Calculated properties

Within GGA-PBEsol, L12 TiPt3 (Pm-3m) is found to have an atomic volume of 14.8 Å³/atom. When TiPt3 (Pm-3m) is measured, the volume is 14.80 Å³/atom (diffraction). Within RPBE, manganese telluride (No. 225) (biaxially strained by +1% in the (111) plane) (remark: not the ground state) is found to have an atomic volume of 25.8 Å³/atom. Measurements on unstrained MnTe (P63/mmc) find a volume of 25.08 Å³/atom (diffraction). CsKHfF6 (P3m1) was studied in GGA-PBE, where its atomic volume equals 19.2 Å³/atom. ZnMg2O3 (No. 164) was studied in PET-OMat-S (machine-learned potential), where its atomic volume equals 9.8 Å³/atom. Within GGA-PBE, PtCo3Te4 (No. 10) is found to have an atomic volume of 18.9 Å³/atom. Within rSCAN, tantalum (No. 229) is found to have an atomic volume of 18.0 Å³/atom. Experimentally, it has a volume of 18.01 Å³/atom (diffraction). C3Si (P-4m2) was studied in PET-OMAD-S (machine-learned potential), where its atomic volume equals 7.9 Å³/atom. TaNbCN (P3m1) was studied in GGA-PBE, where its atomic volume equals 13.7 Å³/atom. Within PET-OMat-S (machine-learned potential), AlZr2Hf (No. 225) is found to have an atomic volume of 21.0 Å³/atom. ordered In0.5Ga1.5NAs (No. 6) (uniaxial strain ∥ [010]: +0.5%) was studied in WC, where its atomic volume equals 18.1 Å³/atom. Mg4InSb (R-3m) was studied in PET-OMAD-S (machine-learned potential), where its atomic volume equals 25.8 Å³/atom. Within MACE-MPA-0 (machine-learned potential), full-Heusler MnCo2Si is found to have an atomic volume of 11.0 Å³/atom. Experimentally, it has a volume of 11.09 Å³/atom (diffraction). Zn2MgO3 (No. 44) (biaxially strained by -1.6% in the (001) plane) was studied in DFT-LDA, where its atomic volume equals 11.4 Å³/atom. Within GGA-PBE, ordered GaAs0.25P0.25Sb0.5 (No. 6) is found to have an atomic volume of 25.9 Å³/atom. Within GGA-PBE, half-Heusler ZrCoSb (F-43m) is found to have an atomic volume of 18.9 Å³/atom. Within PET-MAD-S 1.6 (machine-learned potential), SnCsIBr2 perovskite (No. 123) (uniaxial strain ∥ [110]: +1%) is found to have an atomic volume of 42.4 Å³/atom. Within r²SCAN, Ca4RbAsO3 (No. 187) is found to have an atomic volume of 24.5 Å³/atom. Within rev-vdW-DF2, FeAl3 (No. 221) (biaxially strained by -1.2% in the (110) plane) (remark: doubtful) is found to have an atomic volume of 13.3 Å³/atom. gamma-germanium nitride was studied in PET-MAD-S 1.6 (machine-learned potential), where its atomic volume equals 9.9 Å³/atom. Within r²SCAN, Ti2CO2 (No. 119) (uniaxial strain ∥ [100]: +1%) is found to have an atomic volume of 12.8 Å³/atom. Within GGA-PBEsol, SnBeCTe (No. 24) (external pressure of 1.5 GPa) is found to have an atomic volume of 18.7 Å³/atom. Ni2BaP2 (No. 139) was studied in GGA-PBEsol, where its atomic volume equals 17.8 Å³/atom. AlGa2ScO6 (No. 146) (biaxially strained by -3% in the (0001) plane) was studied in GGA-PBEsol, where its atomic volume equals 9.5 Å³/atom. Within GGA-PBE, SbAl (No. 141) is found to have an atomic volume of 23.3 Å³/atom. As measured, SbAl (F-43m) has a volume of 28.86 Å³/atom (diffraction). CsVMo2O8 (P-3m1) was studied in PBE+U, where its atomic volume equals 19.0 Å³/atom. In the lab, it shows a volume of 18.45 Å³/atom (diffraction). chalcopyrite zinc germanium arsenide (biaxially strained by -1% in the (110) plane) was studied in GGA-PBEsol, where its atomic volume equals 22.1 Å³/atom. In experiments on unstrained ZnGeAs2 (I-42d), the volume is 22.40 Å³/atom (diffraction). Within GGA-PBEsol, Al2BiLaO6 (No. 225) is found to have an atomic volume of 10.7 Å³/atom. FeAgRb4F8 (No. 12) (uniaxial strain ∥ [010]: -1%) was studied in SevenNet-l3i5 (machine-learned potential) (remark: not the ground state), where its atomic volume equals 19.7 Å³/atom. Within GGA-PBE, Zr4H5 (P-42m) is found to have an atomic volume of 11.8 Å³/atom. Ge3Si (P-4m2) (+1.5% uniaxial strain along [100]) was studied in DFT-LDA, where its atomic volume equals 21.4 Å³/atom. Within GGA-PBE, Ti2LaS4I (No. 123) is found to have an atomic volume of 26.8 Å³/atom. Within GGA-PBEsol, ordered Cd1.5Mg0.5SnO4 (No. 6) (biaxially strained by -1% in the (100) plane) is found to have an atomic volume of 12.1 Å³/atom.